1. ScAsSe2Te (No. 160): r²SCAN+rVV10 (remark: without LO-TO splitting) top zone-centre optical mode 269 cm^-1
2. ordered Mg0.4Zn0.6O (No. 160): rigid-ion Morse (force field) arithmetic mean of the Voigt and Reuss shear moduli 34.54 GPa, isotropic Young's modulus in the Voigt–Reuss–Hill (VRH) scheme 95.66 GPa, C11 207.4 GPa, C12 112.8 GPa, C13 95.46 GPa, C33 224.3 GPa
3. NbW2MoSe8 (No. 25): PET-OMat-S (machine-learned potential) (remark: doubtful: it includes the strain energy of another functional's geometry) E_f -0.65 eV per atom
4. moissanite-6H (SiC), initially P63mc, polymorph 1: LDA theoretical electronic band gap 1.97 eV; vs experiment: band gap = 3.0 eV (6H, indirect)
5. MnFeNi2 (No. 119), +3.6% biaxial strain parallel to (001): PBEsol (remark: not the ground state) N(E) within ~0.2 eV of E_F 0.946 states/eV per atom, mean Fermi velocity ⟨v_F⟩ 2.182 10⁵ m/s, spin polarisation near the Fermi level -19.01 %, highest spin magnetic moment among all atomic sites 3.125 μB, energy difference ΔE with respect to the unstrained lattice 15.51 meV atom⁻¹, mean in-plane normal stress in the tension-positive convention 5.437 GPa
6. cubic ZrO2 (Fm-3m): HSE06 theoretical minimum direct band gap 5.464 eV; vs experiment: ZrO2 (monoclinic, P21/c): smallest direct gap = 5.3 eV (electron energy loss spectroscopy)
7. TiTaCo2Si2 (No. 31), +1.5% uniaxial deformation along [001]: MACE-MPA-0 (machine-learned potential) energy difference ΔE with respect to the unstrained lattice 2.268 meV atom⁻¹, applied uniaxial stress (σ > 0 for tension) 3.686 GPa
8. BaCaZr2O6 (No. 123): PBE theoretical electronic band gap 3.20 eV